Formula & Symmetry & System & Theory & Remark & Result & observed \\
\hline
CuPt-type In$_{0.5}$Ga$_{0.5}$P & - & (11$\bar{2}$0) surface plane, 6.0 Å thick & r²SCAN & - & VBM depth below vacuum 5.5 eV & - \\
zinc-blende ZnTe & - & (110) surface plane, 13.1 Å thick & HSEsol & - & theoretical minimum direct energy gap 2.328 eV & bulk ZnTe (F-43m): band gap = 2.26 eV \\
CuMgO2 & P21/m & - & r²SCAN & - & unit cell dimension a 7.442 Å; cell length b 2.862 Å; lattice constant c 7.459 Å; lattice parameter β (conventional cell) 97.89 degrees & - \\
ordered Sn$_{0.5}$Ge$_{0.5}$ & No. 216 & B$_\text{Sn}$, 1 out of 16 & LDA & doubtful & mean density of states in a window of roughly ±0.4 eV centred on E$_F$ 0.120 states/eV per atom & - \\
Ga$_2$CdO$_4$ spinel & - & - & MACE-MPA-0 (machine-learned potential) & - & formation energy -1.8 eV atom⁻¹ & formation enthalpy = -324.1 kcal/mol (298 K) \\
Zn$_6$Sr$_3$AsP$_2$Sb$_3$ & No. 157 & - & GGA-PBEsol & - & mean density of states in a window of roughly ±0.4 eV centred on E$_F$ 0.072 states/eV per atom; mixing energy relative to SrZn$_2$AsSb and SrZn$_2$PSb in the P3m1 structure -0.380 meV per atom & - \\
In3Ga2AlAsN5 & P3m1 & - & PET-MAD-S 1.6 (machine-learned potential) & - & isotropic shear modulus μ (Hill approximation) 54.37 GPa; Young's modulus E in the Hill approximation 143.3 GPa; elastic constant C$_{11}$ 204.7 GPa; elastic constant C$_{12}$ 95.11 GPa; elastic constant C$_{13}$ 80.69 GPa; elastic constant C$_{33}$ 265.1 GPa & - \\
ZrPbS$_2$F$_2$ & No. 99 & ultrathin sheet, 1L & LDA & doubtful & VBM depth below vacuum 7.2 eV & - \\
FeLiO$_2$ & No. 141 & - & GGA-PBEsol & - & volume per atom 8 Å^3/atom & - \\
LuMg$_3$ & No. 221 & (111) surface plane, 13.0 Å thick & GGA-PBE & doubtful & mean density of states in a window of roughly ±0.2 eV centred on E$_F$ 0.916 states/eV per atom & - \\
ordered Sc$_{0.4}$In$_{0.2}$Al$_{0.4}$N & No. 12 & (110) surface plane, 11.7 Å thick & GGA-PBE & - & conduction band minimum below the vacuum level 2.8 eV & - \\
ZnSiN$_2$ & No. 14 & - & PBE+D3(BJ) & - & theoretical band gap E$_g$ 3.0 eV & - \\
MoCrW$_2$O$_{12}$ & No. 25 & - & GGA-PBEsol & doubtful & electron effective mass 0.90 m0 & - \\
Pd$_2$GdP$_2$ & No. 139 & - & GGA-PBE & - & magnetization M 1.4 μ_B/atom & - \\
SnGeSe2 & P21/m & sheet, 3 layers & LDA & doubtful & conduction band minimum below the vacuum level 3.9 eV & - \\
InGa2As3 & Cm & S substituting for As (next to 4 Ga), under +0.8% of biaxial strain in the (10-10) plane ({211} on the underlying cubic axes), 1 in 12 & GGA-PBE & - & theoretical E$_{gap}$ (HOMO-LUMO) 0.000 eV & - \\